DFT results

tetragonal BaZn2GeSi (space group I4mm), La-for-Ba substitution (LaBa), 1 of 5 replaced; DFT (r2SCAN); density of states N(E) averaged over approximately EF ± 0.4 eV 0.212 states/eV per atom
Mg2CrMn3S8 (space group R-3m), As substituting for S (next to 1 Mg and 3 Mn), 1 in 16; DFT-PBEsol; density of states N(E) averaged over approximately EF ± 0.4 eV 0.586 states/eV per atom; electron spin polarization in an energy window around EF -63.24 %; total magnetic moment per cell 19.42 μ_B; highest spin moment of any atom 2.645 μ_B
tetragonal La2Zn3InAl4 (space group P-4m2), neutral Al-on-La antisite (AlLa), 30-atom supercell, elemental reference states; DFT (r2SCAN); formation energy E_f 3.44 eV
tetragonal HfPd2In (space group P4/mmm), Pb-for-In substitution (PbIn), at a (001) biaxial strain of +1.6% (ordered structure's axes), site fraction 1/8; PET-MAD-S 1.6 (machine-learned potential); ΔE_sub 0.63 eV
RbBrF2 (space group P63/mmc), Te substituting for Br, 1 in 8; DFT-PBEsol; total magnetic moment per cell 1.002 μ_B
orthorhombic BiAlO3 (space group Pcca), (001) surface, 9.8-Å-thick slab; hybrid DFT (HSE06); theoretical bandgap energy 2.91 eV
AgMnBr3 (space group C2/m), (110) surface, 11.5 Å film; hybrid DFT (HSE06); mean NN distance 2.589 Å; film thickness (nucleus to nucleus) 11.29 Å; smallest interatomic separation 2.477 Å
Mg3HgSSe3 (space group Pm); DFT-PBEsol; formation energy -0.99 eV/atom
ilmenite-type ZnSnO3 (space group R-3); DD-RSH-CAM; theoretical widest gap in the density of states around EF 4.791 eV; theoretical HOMO-LUMO gap 4.791 eV; vs observed: band gap = 3.7 eV (powder, optical absorption)
monoclinic SnSbTe3 (space group P2_1/m), 2D slab, layer number N = 1; hybrid DFT (HSE06); density of states N(E) averaged over approximately EF ± 0.2 eV 0.368 states/eV per atom
trigonal NbS (space group P3m1), B-for-S substitution (BS), 1 of 18 replaced; DFT-PBEsol; density of states N(E) averaged over approximately EF ± 0.4 eV 0.536 states/eV per atom
orthorhombic Mn2HfWO8 (space group Cmmm), (010) surface, 7.0-Å-thick slab; DFT-PBEsol (remark: not the ground state); electron affinity χ 5.43 eV
rhombohedral Ta8CuN9 (space group R3m), far configuration; hybrid DFT (HSE06) (remark: doubtful: it includes the strain energy of another functional's geometry); pair interaction energy E_int (negative values indicate attraction) 0.061 eV
monoclinic MgTi5Ni6 (space group C2/m); DFT (r2SCAN); unit-cell edge length a 7.408 Å; unit-cell edge length b 12.65 Å; unit cell dimension c 4.223 Å
tetragonal NiCu2Al (space group P4/mmm), Hg-for-Al substitution (HgAl), 1 of 8 replaced; DFT-PBEsol; density of states N(E) averaged over approximately EF ± 0.4 eV 0.411 states/eV per atom
Pd6Au3In2Sb (space group Immm), (001) surface, 12.9 Å film; PET-MAD-S 1.6 (machine-learned potential); surface energy γ 1.23 J m⁻²